According to PET-MAD-S 1.6 (machine-learned potential), TiWAl6 (P4/mmm) has a bulk modulus of 122 GPa. At the PET-OMAD-S (machine-learned potential) level, ScAlN2 (P4/mmm) (at the lattice parameters of ScGaN2) shows a bulk modulus of 185 GPa. According to EAM (force field), Fe7Ni (Cmmm) has a bulk modulus of 165 GPa. According to PET-OMAD-S (machine-learned potential), Ba2Cu2PSb (P-6m2) has a bulk modulus of 53 GPa. According to MACE-MPA-0 (machine-learned potential), TaNbCN (Pmm2) has a bulk modulus of 324 GPa. At the PET-OMat-S (machine-learned potential) level, BaFe2ZrO6 (P4/mmm) shows a bulk modulus of 147 GPa. At the PBE level, nickel oxide (NiO) (R-3m) shows a bulk modulus of 195 GPa. Experimentally, it has a bulk modulus of 173.7 GPa (298 K, Voigt-Reuss-Hill average of measured pseudocubic elastic constants). At the GFN1-xTB (tight binding) level, PbGeSi4N8 (I-4) shows a bulk modulus of 161 GPa. At the PBEsol level, PtAg3 (Pm-3m) (remark: doubtful) shows a bulk modulus of 153 GPa. At the MACE-MPA-0 (machine-learned potential) level, ScLuAl2O6 (P-3m1) shows a bulk modulus of 183 GPa. At the SevenNet-0 (machine-learned potential) level, MgZnO2 (Cmmm) (Cmmm starting geometry, form 1) shows a bulk modulus of 113 GPa. At the LDA level, wurtzite gallium arsenide shows a bulk modulus of 74 GPa. Measurements on GaAs (F-43m) find a bulk modulus of 75.5 GPa (300 K, adiabatic).